Simulation summary

Ba$_{2}$K$_{2}$OTe$_{2}$ (space group I4/mmm) by HSE06 hybrid DFT => computed minimum direct energy gap 3.30 eV
MnPbO$_{3}$ (space group R32) by the learned potential PET-OMATPES, at its own relaxed structure and not DFT's => equilibrium volume predicted by a machine-learned interatomic potential 12.94 Å3/atom, formation energy (MLIP relaxation, no DFT) -1.540 eV per atom, energy above hull (E$_{hull}$) from relaxation with only a machine learning interatomic potential 217 meV/atom
RhTcSrSi$_{2}$ (space group P4/nmm) by DFT (PBEsol) => computed VBM–CBM gap 0.00 eV
AlNaCs$_{2}$F$_{6}$ (space group Fm$\bar{3}$m) by r²SCAN+rVV10 => atomic volume 15.5 Å3/atom [expt.: AlNaCs2F6 (R-3m): volume = 16.42 Å³/atom (diffraction)]